Simulation summary

## monoclinic Zr$_{28}$Ti$_{8}$CoIn$_{8}$Pb$_{8}$C$_{20}$Bi$_{3}$ (Cm)
DFT-r2SCAN results
enthalpy of formation: -0.73 eV atom⁻¹

## tetragonal ordered Mg$_{0.75}$Zn$_{0.25}$O (P4/mmm)
DFT-r2SCAN results
V/N: 9.4 A^3/atom

## orthorhombic CuVO$_{4}$ (Imma)
r2SCAN+U+rVV10 results
enthalpy of formation: -1.50 eV atom⁻¹

## calciborite (CaB2O4) (Pccn)
DFT-r2SCAN results
V/N: 10.3 A^3/atom
experiment: volume = 10.35 Å³/atom (diffraction)